Calculated properties

## MgZnSi2P4 [I-4], on the lattice of CdZnSi2P4
r2SCAN results
theoretical bandgap energy: 1.66 eV

## SnSiO4 [Cmmm], -3% biaxial strain in the (001) plane
HSE06 results
theoretical bandgap energy: 4.67 eV

## Ca₂Cd₂AsS₂Cl [Imm2, no. 44], in the Ca₂Mg₂AsS₂Cl lattice
r2SCAN results
theoretical bandgap energy: 1.24 eV

## CdHg₂ZnS₄ [Cm, no. 8]
HSE06 results
theoretical bandgap energy: 1.31 eV

## ordered Cd₀.₂₅Zn₀.₇₅Se [R3m, no. 160], (11-20) plane strained biaxially by -2.4%
HSE06 results
theoretical bandgap energy: 1.89 eV
lab value: Cd0.25Zn0.75Se (alloy, F-43m): band gap 2.46 eV (film, 15 K, photoluminescence)

## Hf3TiRh4P4 [P-43m]
HSE06 results
theoretical bandgap energy: 1.73 eV

## TiNb₂Mo [F-43m, no. 216]
HSE06 results
theoretical bandgap energy: 0.00 eV

## Sr₆SeTe₅ [C2/m, no. 12]
AM05 results
theoretical bandgap energy: 1.64 eV

## Pd8Al [I4/mmm]
HSE12 results
theoretical bandgap energy: 0.00 eV

## NaHfZrN₃ [C2/m, no. 12]
SOGGA results
theoretical bandgap energy: 1.83 eV

## RuSe₂ [C2/m, no. 12], shear strain of +2.4% between the [001] and [010] directions
HSE06+D3(BJ) results
remark: doubtful: the gap is so narrow that the bands may be crossed or inverted
theoretical bandgap energy: 0.06 eV
lab value: unstrained RuSe2 (Pa-3): band gap 0.9 eV

## Fe₃N₂ [I4/mmm, no. 139]
r2SCAN results
remark: not the ground state
theoretical bandgap energy: 0.00 eV

## NbAu [Pmma], on the lattice of NbPt
MS-B86bl results
theoretical bandgap energy: 0.00 eV

## Rb₂Ca₂SbBi [P4mm, no. 99]
HISS+SOC results
theoretical bandgap energy: 1.56 eV

## Ta2Nb2Co [I4/mmm]
vdW-DF-C09 results
theoretical bandgap energy: 0.00 eV

## Ba₃Ti₂S₇ [I4/mmm, no. 139], under 2 GPa
HSE06 results
remark: doubtful
theoretical bandgap energy: 0.58 eV

## K₃RbAu₂P₂ [Pm, no. 6]
PBEsol results
theoretical bandgap energy: 0.81 eV

## 3R-LaCuO₂, (0001) plane strained biaxially by -2.4%
DD-r2SCANH results
theoretical bandgap energy: 4.69 eV

## Cu₂As [Fm-3m, no. 225]
HSE12 results
theoretical bandgap energy: 0.00 eV

## TiMoCu₂ [Imm2, no. 44], in the TiMoAl₂ lattice
HSE06 results
theoretical bandgap energy: 0.00 eV

## NaKAuAs [Ama2, no. 40]
HSE06 results
theoretical bandgap energy: 1.32 eV

## Sn₂TaSe₄Te₂ [C2/m, no. 12]
r2SCAN+D3(BJ) results
theoretical bandgap energy: 0.00 eV

## TiNbAu [P4/nmm], +0.8% uniaxial strain along [100]
PBEsol results
theoretical bandgap energy: 0.00 eV

## Cd₄Zn₂S₃Se₃ [P3m1, no. 156]
r2SCAN results
theoretical bandgap energy: 1.15 eV